Measurements on Sb2Se2S (alloy, Pnma) find a band gap of 1.25 eV (nanostructure, optical absorption). Within HSEsol, Sb2Se2S (Pnma) is found to have a calculated VBM–CBM gap of 1.55 eV.
Fe₂ZnF₈ (C2/m, #12) was studied in r²SCAN+U, where its volume equals 12.7 Å³ per atom.
Pt₇Ru₂Hf₃ (P4/mmm, #123) was studied in r2SCAN meta-GGA, where its elastic shear modulus equals 124 GPa and its elastic modulus equals 320 GPa.
Within r2SCAN meta-GGA, Ir₁₁Gd₂B₄ (C2/m, #12) is found to have a maximum on-site magnetic moment of 7.09 Bohr magnetons, a magnetisation μ_0M of 0.69 T, an abs((N_↑ − N_↓)/(N_↑ + N_↓)) at E_F of 11 % and an energy of the lowest non-ferromagnetic order relative to the ferromagnetic state of 1 meV per magnetic atom.
BaMnF3 (Pm-3m) was studied in r²SCAN+U, where its calculated density equals 4.80 g cm⁻³, its energy relative to competing phases equals 591 meV/atom and its DOS at E_F equals 0.58 per eV per atom.
Within r2SCAN meta-GGA, ThBiRaCsO₆ (P4/nmm, #129) is found to have a net magnetic moment μ of 0.00 μ_B/atom.
Within DFT (PBE), Pb₄LiRb₃ (Cmcm, #63) is found to have a volume of 41.0 Å³ per atom.
Within r2SCAN meta-GGA, lithium cobaltate (LiCoO₂) (P2₁/m, #11) (NSP calculation) is found to have a calculated VBM–CBM gap of 1.36 eV.
As measured, SnAuMgLi (F-43m) has a volume of 16.89 Å³/atom (diffraction). SnAuMgLi (F4̄3m, #216) was studied in DFT (PBE), where its volume equals 18.8 Å³ per atom.
Within HSEsol, BaSr2TeO6 (R3) is found to have a calculated minimum direct energy gap of 5.70 eV, a calculated density of 5.94 g cm⁻³ and an energy relative to competing phases of 17 meV/atom.
MoNaO₂ (P1̄, #2) was studied in r²SCAN+rVV10, where its volume equals 10.4 Å³ per atom.
YCsBr₃ (P6₃/mmc, #194) was studied in r²SCAN+rVV10, where its heat of formation equals -1.93 eV/atom.
Co₂BaO₄ (I4̄, #82) was studied in r²SCAN+U, where its net magnetic moment μ equals 0.29 μ_B/atom.
RuCaSr₂O₆ (P2₁/c, #14) was studied in r2SCAN meta-GGA, where its maximum spin polarization of the current over all directions equals 0.0 %, its maximum altermagnetic spin splitting equals 0.00 eV, its avg. altermagnetic splitting ΔE_avg equals 0.000 eV and its energy of the lowest non-altermagnetic order relative to the lowest altermagnetic order equals -31.9 meV per magnetic atom.
Al₃CaBa₂Si₃ (P6̄m2, #187) was studied in r2SCAN meta-GGA, where its volume equals 25.8 Å³ per atom.
Pt₃PdSe₄ (Cmmm, #65) was studied in r²SCAN+rVV10, where its net magnetic moment μ equals 0.00 μ_B/atom.
Within HSE06 hybrid DFT, LiNa₇Ge₂O₈ (P1, #1) is found to have a calculated minimum direct energy gap of 4.78 eV.
InAlO3 (P63/mmc) was studied in r2SCAN meta-GGA, where its volume equals 10.9 Å³ per atom.
Within BEEF-vdW, La3SnC (Pm-3m) is found to have a volume of 28.6 Å³ per atom.
Gd2CuSb4 (P-4m2) was studied in r²SCAN+rVV10, where its calculated density equals 8.12 g cm⁻³, its energy relative to competing phases equals 0 meV/atom, its E_coh equals 4.21 eV/atom and its DOS at E_F equals 0.35 per eV per atom.
Within r²SCAN+U, GaFeO₂F₂ (I4₁md, #109) is found to have a calculated density of 5.01 g cm⁻³ and an energy relative to competing phases of 103 meV/atom.
Within r²SCAN+rVV10, HgCs₄F₄ (I4/mmm, #139) is found to have a net magnetic moment μ of 0.00 μ_B/atom.
Tc₃Ge (Pm3̄m, #221) (NSP calculation) was studied in r2SCAN meta-GGA, where its volume equals 14.2 Å³ per atom.
AgPdCrF6 (R3) was studied in DFT (PBE), where its calculated density equals 4.85 g cm⁻³, its energy relative to competing phases equals 24 meV/atom and its E_coh equals 3.67 eV/atom.